First-principles data

## Zn2SnGeN4 (I-4), +0.5% uniaxial strain along [001]
r²SCAN results
calculated bandgap energy: 1.15 eV

## LaLu3N2Se2F2 (#8), (010)-plane biaxial strain: -1%
r²SCAN results
static dielectric constant κ: 14.5

## neon (Ne) (#223)
HSE06+D3 results
min. optical phonon freq. at Γ (imag. as negative): -44.14 1/cm

## ordered In0.4Ga0.6N (#119)
LMBJ results
calculated bandgap energy: 1.65 eV
measured: In0.4Ga0.6N (alloy, P63mc): band gap 2.05 eV (film, optical transmission)

## Mg2V2Zr (#139)
r²SCAN results
remark: not the ground state; doubtful
atomic volume: 18.2 Å3/atom

## VCu3 (#221)
GGA-PBEsol results
magnetic moment: 0.75 μB per atom

## Sn2PbGeSe2Te2 (#6)
LDA results
remark: doubtful: it includes the strain energy of another functional's geometry
ΔE_mix vs. P21/m SnGeSeTe and P21/m SnPbSeTe: 20.68 meV atom⁻¹

## InGaN2 (P-4m2), +1% biaxial strain in the (100) plane
GGA-PBEsol results
atomic volume: 13.5 Å3/atom

## ordered Sc0.5In0.5N (#164)
GGA-PBEsol results
hole eff. mass (directional harmonic avg.): 0.405 m_e
shear modulus (VRH average): 124.1 GPa
Hill-averaged Young's modulus: 307.5 GPa
second-order elastic constant C11: 381.0 GPa
second-order elastic constant C12: 110.8 GPa

## delafossite PdCoO2 (#166)
LDA (VWN) results
near-Fermi-level density of states (DOS, window half-width ≈ 0.2 eV): 0.188 states/eV per atom
average electron speed at the Fermi level: 4.633 10⁵ m/s

## A15 V3Sb (Pm-3n)
AM05 results
remark: doubtful: the average over energy may be far from the value at the Fermi level itself, and can even change the other way
near-Fermi-level density of states (DOS, window half-width ≈ 0.2 eV): 0.633 states/eV per atom

## YAgSSe (#35)
r²SCAN results
min. optical phonon freq. at Γ (imag. as negative): 34.62 1/cm
ε_∞ (isotropic average): 7.455
directionally averaged long-wavelength refractive index: 2.730

## HfVNi2Ge4 (#99)
HSE results
spin polarization around the Fermi energy: 14.91 %
largest local spin magnetic moment μ_spin: 1.907 μB

## Heusler TiCu2Al, (001)-plane biaxial strain: +1.6%
r²SCAN results
calculated bandgap energy: 0.00 eV

## Ti2AgCu (#99)
GGA-PBEsol results
formation energy: -0.10 eV atom⁻¹

## Ba2SrSO6 (#225)
r²SCAN results
remark: doubtful
hole eff. mass (directional harmonic avg.): 2.186 m_e

## Ga2AlP2As (#164)
SG4 results
min. optical phonon freq. at Γ (imag. as negative): 78.35 1/cm

## SnFBr (#11)
LDA results
calculated bandgap energy: 2.01 eV

## Hf2Ir2BiSb (#115)
LDA results
ΔE_mix vs. F-43m HfIrSb and F-43m HfIrBi: 2.663 meV atom⁻¹

## BaSrAg2S2Se (#8), external pressure of 3 GPa
r²SCAN results
maximum first-shell bond length around selenium: 3.182 Å
dilatation ΔV/V: -5.506 %

## Y4BiP2Se (#10)
GGA-PBEsol results
Debye temperature from elastic constants: 329.6 K

## WSnO4 (#52), (001)-plane biaxial strain: +0.5%
GGA-PBEsol results
remark: without LO-TO splitting
highest Γ-point phonon frequency: 951 1/cm
measured: unstrained WSnO4 (Pnna): highest zone-centre phonon 778 cm⁻¹ (powder, micro-Raman spectroscopy)

## K2SnH6 (#164)
GGA-PBEsol results
remark: without LO-TO splitting
highest Γ-point phonon frequency: 1539 1/cm

## Mg6Al2N (#225)
WC results
remark: without LO-TO splitting
highest Γ-point phonon frequency: 459 1/cm